| compound | space group | case | functional | remark | result | experiment |
|---|---|---|---|---|---|---|
| Cd2Ge2As3P | C2 | elements: Cd and Ge | r2SCAN+rVV10 | - | formation energy E_f of the most favorable Cd–Ge swap defect 1.31 eV | - |
| cesium cadmium arsenide CsCd₄As₃ | P4/mmm, no. 123 | - | r2SCAN+rVV10 | - | ρ_calc 6.14 g/cm^3; energy relative to competing phases -12 meV atom⁻¹; cohesive energy Ec 2.27 eV atom⁻¹ | - |
| lanthanum scandium gallium oxide La₁₅ScGa₁₆O₄₈ | R32, no. 155 | - | HSE06 hybrid DFT | - | net spin moment 0.0 μ_B/atom | - |
| Mg2HfIn3 | P4/mmm | - | r2SCAN meta-GGA | - | net spin moment 0.0 μ_B/atom | - |
| CsTi4S8 | R-3m | - | r2SCAN meta-GGA | - | ρ_calc 2.72 g/cm^3; energy relative to competing phases -8 meV atom⁻¹; cohesive energy Ec 4.93 eV atom⁻¹; density of states at the Fermi energy 0.42 per eV per atom | - |
| CuInGeS4 | I-4 | - | HSE06 hybrid DFT | - | theoretical direct band gap 2.41 eV; theoretical electronic band gap Eg with SOC included 2.41 eV | - |
| scandium tantalum nitride ScTaN₂ | P6₃/mmc, no. 194 | (101̄1) surface plane | r2SCAN meta-GGA | - | workfunction 3.5 eV | - |
| Pd2Cu3 | P4/mmm | - | r2SCAN meta-GGA | - | formation energy from the elements -0.1 eV atom⁻¹ | - |
| Sm2MnTiO6 | P21/c | - | r2SCAN+U | 4f moments left out | net spin moment 0.0 μ_B/atom | - |
| molybdenum sulfide MoS₅ | Cmcm, no. 63 | - | rev-vdW-DF2 | - | ρ_calc 3.49 g/cm^3; density of states at the Fermi energy 0.50 per eV per atom | - |
| mercury cadmium zinc telluride Hg₂Cd₂ZnTe₅ | I4̄m2, no. 119 | (1 1 8) surface plane | r2SCAN meta-GGA | - | surface energy σ 0.3 J/m2 | - |
| hafnium nickel silicide Hf₂Ni₃Si₄ | Cmce, no. 64 | - | r2SCAN meta-GGA | - | volume 13 Å³ per atom | - |
| Bi2O2(SO4) | C2/c | Sn on Bi's site | the study of a defect (r2SCAN, against HSE06's band edges) | - | ΔHf of the defect at EF = E_VBM + Eg/2 in its most favorable growth limit 1.15 eV | - |
| Ni₂NbBO₆ | Pnma, no. 62 | - | r2SCAN+U | - | net spin moment 0.0 μ_B/atom | - |
| Sr2CuTeO6 | I4/m | - | r2SCAN+rVV10 | - | average electron effective mass 2.03 m_0 | - |
| lanthanum gallium oxide La₄Ga₆O₁₅ | Ima2, no. 46 | - | r2SCAN meta-GGA | - | volume 14 Å³ per atom | volume 13.54 Å³/atom (293 K, diffraction) |
| Ba3ZnO4 | R-3c | - | r2SCAN+rVV10 | - | K0 82 GPa | - |
| yttrium germanide Y₄Ge₃ | I4̄3d, no. 220 | compare: mixture | RPBE against the same mixture relaxed again | - | RPBE energy relative to the mixture of competing phases -18 meV atom⁻¹ | - |
| silver zinc indium selenide AgZnInSe₃ | Cm, no. 8 | - | HSE06 hybrid DFT | - | theoretical direct band gap 0.92 eV | - |
| V₁₅SbP₆₄ | C2, no. 5 | - | r2SCAN meta-GGA | - | ρ_calc 3.55 g/cm^3; energy relative to competing phases 27 meV atom⁻¹; cohesive energy Ec 4.01 eV atom⁻¹ | - |
| barium cadmium aluminum oxide BaCdAl₄O₈ | Imm2, no. 44 | - | HSE06 hybrid DFT | - | volume 13 Å³ per atom | - |
| Sc6CN2 | C2/m | interstitial Be | r2SCAN meta-GGA | - | binding energy Eb of one inserted Be atom -1.70 eV; relaxation volume Ω_rel of an interstitial beryllium atom 12.7 Å3; change in the cell's net magnetic moment due to a single beryllium interstitial 0.00 μ_B | - |
| WPd₄ intermetallic | R3̄m, no. 166 | (0001) surface plane | r2SCAN meta-GGA | - | workfunction 5.4 eV | - |
| titanium niobium carbide Ti₂NbC₂ | R3̄m, no. 166 | - | r2SCAN meta-GGA | - | ρ_calc 5.67 g/cm^3; energy relative to competing phases 62 meV atom⁻¹; cohesive energy Ec 6.98 eV atom⁻¹; density of states at the Fermi energy 0.48 per eV per atom | - |